compound, symmetry, functional, result, experimental value
CrVI6, No. 43, r2SCAN+rVV10, largest atomic magnetic moment 3.08 μ_B; μ_0M 0.21 T; energy of the lowest non-ferromagnetic order relative to the ferromagnetic state 6.5 meV per magnetic atom, -
Li2CdSi, No. 194, r2SCAN, E_f -0.25 eV atom⁻¹, -
Ba4Cd3O4S3, No. 160, r2SCAN, total magnetic moment per atom 0.00 μ_B/atom, -
LiAlS2, No. 92, r2SCAN, total magnetic moment per atom 0.00 μ_B/atom, -
BiIn2Te2, No. 166, HSE06, computed minimum vertical gap between the valence and conduction bands 0.27 eV, -
alpha-SnS, No. 62, a fit to the RPA's screening (on r2SCAN's bands), inverse screening length μ 1.21 Å⁻¹, -
LiSrAs, No. 189, PBE, mean atomic volume 24.2 Å³/atom, "LiSrAs (Pnma): volume = 23.13 Å³/atom (295 K, diffraction)"
CePdSn, No. 62, r2SCAN, E_f -0.93 eV atom⁻¹, -
TlCuO2, No. 63, r2SCAN, mean atomic volume 16.9 Å³/atom, -
AgCd3SeI5, Cm, HSE06, computed band gap E_g 2.54 eV, -
Sr4As2O, No. 139, HSE06, computed minimum vertical gap between the valence and conduction bands 1.91 eV; volumetric mass density 4.47 g/cm³; formation energy ΔE_cp relative to the most competing phases -39 meV/atom, -
cobalt ludwigite (Co3O2(BO3)), -, r2SCAN+U, mean atomic volume 9.2 Å³/atom, volume = 9.47 Å³/atom (diffraction)